Task: estimate the revPBE result for Sn2HfTiO6 (Amm2) (-2.4% uniaxial strain along [001]).
Answer: hole eff. mass (directional harmonic avg.) 0.484 m_e

Q: What does EAM (force field) give for CoAgCu₂ (No. 10)?
A: The bulk elastic modulus is 126 GPa.

Task: estimate the SevenNet-0 (machine-learned potential) result for TiSiO₄ (titanium orthosilicate) (No. 65).
Answer: enthalpy of formation -2.81 eV/atom

Q: What does PET-OMat-S (machine-learned potential) give for LaAs (lanthanum arsenide) (No. 225) (keeping the LaSb lattice)?
A: The arithmetic mean of the Voigt and Reuss shear moduli is 24.58 GPa, the E_VRH is 57.44 GPa, the C11 is 57.38 GPa, the C12 is 14.61 GPa and the C44 is 26.97 GPa.

Q: What does GGA-PBE give for LaY₂LuO₆ (No. 8) (biaxial ε∥ = +0.75%, (100) plane)?
A: The conduction-band effective mass is 1.25 m_e.

Task: estimate the PBEsol+D3 result for Cd₄STe₃ (No. 25).
Answer: enthalpy of formation -0.36 eV/atom

Task: estimate the PET-OMat-S (machine-learned potential) result for T′-La2PdO4 (I4/mmm) (at 2 GPa).
Answer: volume per atom 14.9 Å^3/atom
In the lab, La2PdO4 (I4/mmm) at ambient pressure shows a volume of 14.82 Å³/atom (diffraction).

Task: estimate the SevenNet-l3i5 (machine-learned potential) result for rock-salt indium(III) nitride.
Answer: arithmetic mean of the Voigt and Reuss shear moduli 84.31 GPa, E_VRH 213.8 GPa, C11 252.4 GPa, C12 104.2 GPa and C44 91.89 GPa

Task: estimate the r²SCAN result for NaLaSn₂O₆ (No. 225) (P = 10 GPa).
Answer: conduction-band effective mass 0.27 m_e

Task: estimate the GGA-PBEsol result for In₃P₂As (No. 119).
Answer: cell parameter a 4.210 Å, cell parameter along the c axis 17.81 Å, theoretical density 5.062 g/cc and average distance from each atom to its closest neighbor 2.566 Å

Task: estimate the GGA-PBE result for Mg6Cu16Si7-type Nb₆Ni₁₆Ge₇.
Answer: maximum site-projected spin moment 0.000 Bohr magnetons

Task: estimate the r²SCAN result for Na₂PbCuBr₆ (No. 225).
Answer: theoretical density 4.134 g/cc, average distance from each atom to its closest neighbor 2.847 Å, cell parameter a 10.86 Å and average distance from the Na site to its 12 nearest neighbors 3.841 Å

Q: What does PET-MAD-S 1.6 (machine-learned potential) give for Li₃PAs₂Cl₂ (No. 42) (P = 3 GPa)?
A: The volume per atom is 18.3 Å^3/atom.

Q: What does GGA-PBEsol give for Li₄YNbN₄ (No. 10)?
A: The calculated Eg^dir is 1.005 eV.

Q: What does HSE give for InGaScAlO₆ (No. 8) (P = 5 GPa)?
A: The calculated energy band gap is 4.48 eV.

Task: estimate the mBJ result for Ba₂PbSn₃O₉ (No. 123) (P = 7.5 GPa).
Answer: conduction-band effective mass 0.31 m_e

Q: What does LDA give for Sn7Si (P3m1) (+1.5% biaxial strain in the (0001) plane)?
A: The volume per atom is 31.8 Å^3/atom.

Q: What does GGA-PBEsol give for MnFeCo₃Ni₃ (No. 99) (uniaxial strain ∥ [110]: +1%)?
A: The volume per atom is 10.6 Å^3/atom.

Q: What does SevenNet-0 (machine-learned potential) give for TiCo₂Al (No. 123)?
A: The volume per atom is 12.3 Å^3/atom.

Q: What does MACE-MPA-0 (machine-learned potential) give for PtSi (Pm-3m) (on the lattice of CoSi)?
A: The C11 is 631.2 GPa, the C12 is 640.3 GPa and the C44 is 189.9 GPa.

Q: What does GGA-PBE give for Tb₂Co₂₁C₆ (No. 225) (remark: 4f levels left out)?
A: The calculated k-mesh bandgap (can be wider than the actual bandgap, values under 0.1 eV given as 0) is 0.00 eV.

Q: What does GGA-PBEsol give for CuZn₄As₃ (No. 187)?
A: The enthalpy of formation is 0.12 eV/atom.

Task: estimate the WC result for SrSi₂ (strontium disilicide) (No. 191).
Answer: calculated energy band gap 0.00 eV
When SrSi2 (SrSi2 type, P4332) is measured, the band gap is 0.04 eV (thermal gap from carrier density at 180-300 K, Hall carrier density).

Q: What does PET-OMat-S (machine-learned potential) give for MgMn6Ga3As3 (P-6m2) (+2.4% biaxial strain in the (0001) plane)?
A: The ΔE vs. the undeformed cell is 13.25 meV/atom and the ⟨σ∥⟩ (tension positive) is 5.635 GPa.